Simulation summary

formula, symmetry, case, theory, result, experiment
triclinic C17H22B10, P-1, at p = 4 GPa, PET-OMat-S+D3(BJ) (machine-learned potential), average volume per atom 8 A^3/atom, "C17H22B10 (P-1) at ambient pressure: volume = 9.63 Å³/atom (293 K, diffraction)"
tetragonal ZrRhAl5, P4/mmm, -, LDA, density of states N(E) averaged over approximately E_F ± 0.2 eV 0.323 states/eV per atom, -